Calculated properties

La3Ga5O12 (Ia-3d), at 600 K | DFT (r2SCAN) | lattice thermal conductivity κL: 3.7 W/mK | polycrystalline lattice thermal conductivity (100 nm grain size): 2.4 W/mK | lattice thermal diffusivity (D_lat): 1.2 mm²/s | percentage contribution of four-phonon processes to the scattering of heat-carrying phonons: 6 | 100 × κC/(κP + κC): 24
orthorhombic VAlB (Cmcm) | r2SCAN+SOC | μ_orb of V (spins ∥ b): 0.002 Bohr magnetons | μ_orb of V (spins ∥ c): 0.001 Bohr magnetons
C2/m NbAs2(20-1) on P-62m Pd2Si(10-10) | r2SCAN+rVV10 | interface separation energy: 2.17 J/m^2 | shortest interatomic distance across the interface: 2.43 Å | contact potential difference Φ(NbAs2) − Φ(Pd2Si): 0.43 eV
hexagonal K6Na3GaSb4 (P63/mmc), Ga_Na | hybrid DFT (HSE06) (remark: further charges may be stable) | (0/+2) CTL above the VBM: 0.66 eV | (0/+2) CTL below the CBM: 0.72 eV
chalcopyrite AgGaSe2 (I-42d) | GW (G0W0@r2SCAN) | calculated minimum direct energy gap: 1.66 eV | calculated SOC-corrected band gap: 1.63 eV | calculated direct band gap with SOC: 1.63 eV; vs experiment: band gap 1.7 eV (optical absorption edge), band gap 1.83 eV (chalcopyrite, 300 K)
rhombohedral ordered GeTe0.875Se0.125 (R3m), Te_Se, growth conditions most conducive to defect formation | r2SCAN+rVV10 with HSE06 band edges (remark: Its formation energy is below zero at every Fermi level, so either the crystal takes up this defect in bulk, or a competing phase that would limit it isn't listed) | defect formation enthalpy with the Fermi energy at midgap: -0.11 eV
monoclinic Sr8Au2In (C2/m) | DFT (r2SCAN) | Vzz at the Au nucleus: -9.87 ×10²¹ V/m² | gold electric field gradient (EFG) asymmetry parameter: 0.19 | modulus of the gold nuclear quadrupole coupling e²Qq/h: 131 MHz | Au NQR frequency ν_NQR (highest line): 65.7 MHz
monoclinic Ba2IrIn (Cm) | r2SCAN+rVV10 | Vzz at the Ir nucleus: -26.2 ×10²¹ V/m² | iridium electric field gradient (EFG) asymmetry parameter: 0.97 | modulus of the iridium nuclear quadrupole coupling e²Qq/h: 518 MHz | Ir NQR frequency ν_NQR (highest line): 297 MHz | Vzz at the In nucleus: 20.3 ×10²¹ V/m² | indium electric field gradient (EFG) asymmetry parameter: 0.81
barite-type BaSeO4, holes | r2SCAN+SOC (remark: The holes are so heavy that they may hop rather than move in bands, which the calculation assumes) | largest ratio of power factor to scattering time at 900 K: 14 ×10¹⁰ W/(m K² s)
orthorhombic LaPdAu2 (Pmmn) | DFT (r2SCAN) | Vzz at the Au nucleus: -17.5 ×10²¹ V/m² | gold electric field gradient (EFG) asymmetry parameter: 0.29 | modulus of the gold nuclear quadrupole coupling e²Qq/h: 231 MHz | Au NQR frequency ν_NQR (highest line): 117 MHz
tetragonal GdSF (P4/nmm) | r2SCAN+SOC | MCA constant: 0.034 MJ/m³ | anisotropy energy E_ani: 0.011 meV per magnetic atom
Eu3As2S8 (R-3c) | r2SCAN+U | Curie–Weiss θ: 0.41 K